Calculated properties

According to Stillinger-Weber (force field), ordered CdS0.25Te0.75 (P-43m) has an average volume per atom of 31.5 Å3/atom. At the PET-OMat-S (machine-learned potential) level, Cs2RbSbF6 (I4/m) shows an average volume per atom of 23.6 Å3/atom. According to MACE-MPA-0 (machine-learned potential), the Pu-Al compound PuAl2 (Fd-3m) (remark: not the ground state) has a lowest q = 0 optical phonon frequency ν_opt (minus sign if imaginary) of 61.81 1/cm. According to DD-RSH-CAM, C8H4P2 (P21/c) has a calculated energy band gap of 3.69 eV. At the GGA-PBEsol level, ordered ZnGa0.5In0.5 (Pmma) (on the lattice of Zn2GaAl) shows a density of states within about 0.2 eV of the Fermi energy of 0.295 states/eV per atom. At the GGA-PBEsol level, the Li-Ti-Rh-Sn compound LiTiRhSn (F-43m) shows an a of 6.220 Å, a ρ of 7.631 g/cm³ and an average nearest-neighbour interatomic distance of 2.693 Å. At the MACE-MPA-0 (machine-learned potential) level, Hf2Co3Si (P63/mmc) shows a lowest q = 0 optical phonon frequency ν_opt (minus sign if imaginary) of 71.36 1/cm. At the PET-MAD-S 1.6 (machine-learned potential) level, the Y-Cu-In compound Y2Cu2In (P4/mbm) (+1.6% uniaxial strain along [110]) shows a total energy per atom referenced to zero strain of 1.175 meV per atom and a uniaxial stress (+ tensile, − compressive) of 1.132 GPa. At the GGA-PBEsol level, the manganese iron silicide MnFeSi (Cm) shows an a of 6.726 Å, a b of 3.889 Å, a lattice parameter c of 4.782 Å, a ρ of 7.374 g/cm³, an average nearest-neighbour interatomic distance of 2.365 Å and an angle β between the conventional lattice vectors a and c of 90.01 degrees. According to GGA-PBEsol, the Ni-Mg compound Ni7Mg (Fm-3m) (-1% biaxial strain in the (001) plane) has a total energy per atom referenced to zero strain of 1.634 meV per atom and an average in-plane stress (σxx + σyy)/2 (tensile > 0) of -2.372 GPa. According to HSE, wurtzite CdS (P63mc) has a calculated energy band gap of 2.19 eV. In experiments on it, the band gap is 2.42 eV. According to SevenNet-l3i5+D3(BJ) (machine-learned potential), MgCd4Te5 (R3m) has a heat of formation of -0.45 eV per atom. According to r2SCAN+D4, Sb4TeSe3Cl4 (P3m1) has a CBM effective mass of 0.27 m₀. According to SCAN, C6H14N8NiO2 (P2_1/c) (at 4 GPa) has a CBM effective mass of 1.66 m₀. At the r²SCAN level, the zinc platinum fluoride ZnPtF6 (R-3) shows a Debye temperature from elastic constants of 295.2 K. According to rVV10, the titanium zirconium vanadium telluride TiZrVTe6 (Cm) has a density of states within about 0.2 eV of the Fermi energy of 0.620 states/eV per atom, a near-EF spin polarization of 58.00 % and a largest local spin magnetic moment μ_spin of 1.592 Bohr magnetons. According to GGA-PBEsol, the europium gallium silicide EuGaSi (P6_3/mmc) (on the lattice of EuGaGe) has a density of states within about 0.4 eV of the Fermi energy of 2.235 states/eV per atom, a near-EF spin polarization of 83.16 % and a largest local spin magnetic moment μ_spin of 6.511 Bohr magnetons. At the optB88-vdW level, Nb4Mo (I4/m) shows a density of states within about 0.2 eV of the Fermi energy of 1.146 states/eV per atom. According to r²SCAN, the potassium gold titanium telluride K2Au2TiTe4 (C222) has an average volume per atom of 31.3 Å3/atom. According to r²SCAN, Sr5N2Se2 (C2/m) (+3% biaxial strain in the (001) plane) has a CBM effective mass of 0.27 m₀. At the PBEsol+DMFT level, the zirconium cobalt nitride Zr2CoN2 (I4/mmm) shows a largest long-lived d-shell local moment in the paramagnetic state of 0.478 Bohr magnetons, a maximum short-time (τ = 0) d-shell moment of 1.440 Bohr magnetons and a quasiparticle mass enhancement of 2.009. According to GGA-PBEsol, La2AgAs2O (C2/m) (+1.6% uniaxial strain along [001]) has a total energy per atom referenced to zero strain of 0.839 meV per atom and a uniaxial stress (+ tensile, − compressive) of 0.838 GPa. According to MS1, LaRuC2 (Amm2) (remark: doubtful: it includes the strain energy of another functional's geometry) has a heat of formation of -0.12 eV per atom. At the DFT-LDA level, the Hf-Ta-Ag compound HfTaAg (P4/nmm) (remark: doubtful: it includes the strain energy of another functional's geometry) shows a heat of formation of -0.07 eV per atom.